Simulation summary

In2B3N5 in Imm2 was studied in r2SCAN+rVV10, where its calculated minimum vertical band gap equals 1.761 eV.
Within SCAN, CuZn in P4/mmm (remark: doubtful: it includes the strain energy of another functional's geometry) is found to have an enthalpy of formation of -0.10 eV atom⁻¹. As measured, CuZn (β′, Pm-3m) has a formation enthalpy of -23.45 kJ/mol (298 K).
Within LDA, ScAs in Fm-3m (on the lattice of ScSb) (remark: without LO-TO splitting) is found to have a highest phonon wavenumber at q = 0 (without LO–TO splitting) of 148 cm⁻¹.
Within PBE, hafnium silicate in Ima2 is found to have an average volume per atom of 25.6 Å^3/atom. Measurements on HfSiO4 (I41/amd) find a volume of 10.73 Å³/atom (diffraction).
Within rigid-ion Morse (force field), layered α-lithium aluminate ((11-20)-plane biaxial strain: +0.5%) is found to have an E_strain of 0.453 meV per atom and a mean biaxial stress (tension positive) of 1.808 GPa.
Within PBE, Ga1 K3 Se3 in P2_1/c is found to have a calculated minimum vertical band gap of 2.199 eV.
Within PBE, Hg4 In1 Sr2 Tl1 in R-3m (-2.4% [0001] uniaxial strain) is found to have an average volume per atom of 28.5 Å^3/atom.
VGeSi in I4mm was studied in SevenNet-0 (machine-learned potential), where its arithmetic mean of the Voigt and Reuss shear moduli equals 62.54 GPa, its modulus of elasticity (Hill average) equals 167.1 GPa, its c11 equals 225.2 GPa, its c12 equals 146.1 GPa, its c13 equals 123.0 GPa and its c33 equals 300.6 GPa.
Within RPBE, Se5 Ta2 in C2/m (remark: doubtful: it relaxed to a cell whose proportions differ from the given one's by over 8%) is found to have a DOS within ~0.2 eV of EF of 0.102 states/eV per atom.
Ge4S2SeTe in Pm (+2% biaxial strain in the (001) plane) was studied in HSE06@PBE, where its calculated band gap equals 1.28 eV.
Within PET-MAD-S 1.6 (machine-learned potential), matlockite-type BaFBr in P4/nmm is found to have an enthalpy of formation of -3.53 eV atom⁻¹.
Within SevenNet-l3i5+D3(BJ) (machine-learned potential), ordered Cd0.4Zn0.6Te in R3m is found to have a lowest zone-center optical phonon frequency (negative if imaginary) of 21.87 cm⁻¹.
An atomically thin sheet of cobalt chloride (uniaxial Δa/a0 = +4% at fixed transverse dimensions, with a the shortest lattice vector) was studied in r2SCAN, where its magnetic moment per atom equals 1.00 Bohr magnetons per atom.
Within PBEsol, Li9 N1 P2 in R-3m ((10-10)-plane biaxial strain: +3%) is found to have an electron effective mass of 0.39 m_0.
Within r2SCAN, Li3 O16 V6 in Pm is found to have a maximum site-projected spin moment of 0.640 μ_B.
Within PBEsol, 15R-silicon carbide in R3m is found to have an εs of 10.6. When SiC (R3m) is measured, the static permittivity is 9.66 (15R, in the basal plane, 300 K).